Formula; Symmetry; System; Theory; Remark; Result; experimental value
Cs2PbHgF6; No. 225; -; HSE06 hybrid DFT; -; "calculated smallest direct band-gap energy E_g,dir 4.33 eV; volumetric mass density 6.16 g/cm³; signed distance to the hull of all other phases (positive above) 0 meV per atom"; -
YZrSn; Pnma; no spin; r2SCAN meta-GGA; -; E_f -0.59 eV per atom; -
AsHBr2; No. 4; -; r2SCAN+D4; -; calculated smallest direct band-gap energy E_g,dir 3.02 eV; -
Ca4MnO5; No. 8; -; r2SCAN+U; -; net magnetization 0.00 μB/atom; -
NbBO4; No. 141; -; HSE06 hybrid DFT; -; net magnetization 0.00 μB/atom; -
Sr3Ir2O9; Cm; -; r2SCAN+rVV10; -; "largest atomic magnetic moment 0.93 μB; net magnetization 0.00 T; energy gain of the FM state over the most stable alternative spin configuration -134 meV per magnetic atom"; -
C15b AuBe5; -; -; r2SCAN meta-GGA; -; net magnetization 0.00 μB/atom; -
NaLiLu2Te4; No. 166; -; r2SCAN+rVV10; -; E_f -1.47 eV per atom; -
ThFe5; No. 191; -; DFT (PBE); -; volume 14.9 A^3/atom; volume 15.34 Å³/atom (diffraction)
Cs2CdSn; No. 63; start: r²SCAN; GW (G₀W₀@r2SCAN); -; calculated electronic band gap 0.82 eV; -
Y2Au; No. 62; -; r2SCAN meta-GGA; -; "modulus of rigidity 24 GPa; Young's modulus 65 GPa"; -
LaCrOS2; No. 62; -; r2SCAN meta-GGA; -; "volumetric mass density 5.09 g/cm³; signed distance to the hull of all other phases (positive above) -26 meV per atom; cohesive energy per atom 5.52 eV per atom"; -
indium manganite; No. 194; -; r2SCAN+U; -; calculated electronic band gap 0.78 eV; -
AgBi3Te4Br2; No. 12; -; r2SCAN+rVV10; -; E_f -0.35 eV per atom; -
CaBe(CO3)2; No. 5; -; r2SCAN meta-GGA; -; E_f -2.22 eV per atom; -
BeGaAlTe4; I-4; -; r2SCAN+rVV10; -; "volumetric mass density 5.13 g/cm³; cohesive energy per atom 3.42 eV per atom"; -
Mg2MnPBr3; P-3m1; -; r2SCAN+rVV10; -; "volumetric mass density 3.80 g/cm³; signed distance to the hull of all other phases (positive above) 37 meV per atom; cohesive energy per atom 3.45 eV per atom"; -
K2NbVCl6; No. 164; -; HSE06 hybrid DFT; -; calculated electronic band gap 2.65 eV; -
Gd2Ge2WSiO12; C2; -; r2SCAN+U; the magnetic order is undecided; net magnetization 0.78 μB/atom; -
ThP2S6; P42/m; -; HSE06 hybrid DFT; -; "calculated smallest direct band-gap energy E_g,dir 3.65 eV; calculated SOC-corrected band gap 3.49 eV"; -
Mn2VO5; No. 15; -; r2SCAN+U; -; volume 12.3 A^3/atom; -
Rb2MgVF6; No. 225; -; r2SCAN+U; -; calculated electronic band gap 3.43 eV; -
lanthanum oxyiodide; No. 129; -; vdW-DF3-opt2; -; E_f -2.93 eV per atom; -
CrF3; R-3c; -; r2SCAN+U fit to orders; -; "magnon bandwidth from energy mapping 6 meV; Curie-Weiss temperature from energy mapping -24 K; magnon velocity from energy mapping 1.8 km/s; T_N^MF (total-energy mapping) 31 K"; Curie-Weiss temperature -124 K
Li3MoCl6; No. 157; -; r2SCAN+U+rVV10; -; volumetric mass density 2.48 g/cm³; -
cobalt dioxide; No. 58; -; r2SCAN+U+rVV10; -; "largest atomic magnetic moment 0.36 μB; net magnetization 0.47 T; abs((N_↑ − N_↓)/(N_↑ + N_↓)) at E_F 100 %; energy gain of the FM state over the most stable alternative spin configuration 27.2 meV per magnetic atom"; -
YTi2C2; No. 164; -; r2SCAN meta-GGA; -; E_f -0.55 eV per atom; -
potassium tantalum oxide; No. 221; -; r2SCANh; -; E_f -2.93 eV per atom; formation enthalpy -1408 kJ/mol (perovskite, powder, calorimetry)
Sr2Bi3F13; Cm; -; DFT (PBE); -; net magnetization 0.00 μB/atom; -
KCuSc2S4; No. 63; -; r2SCAN meta-GGA; -; volume 20.2 A^3/atom; -
RbICl4; I4/mcm; -; DFT (PBE); -; volume 37.2 A^3/atom; -
Ca2Fe2VO8; No. 1; -; r2SCAN meta-GGA; -; "volumetric mass density 3.90 g/cm³; signed distance to the hull of all other phases (positive above) 70 meV per atom; cohesive energy per atom 5.55 eV per atom"; -